How well do first-principles methods describe C4H6BF4LiO2 (P212121)?

Volume: calculated: r²SCAN+rVV10 9.52 Å³/atom | experiment: 10.28 Å³/atom (110 K, diffraction)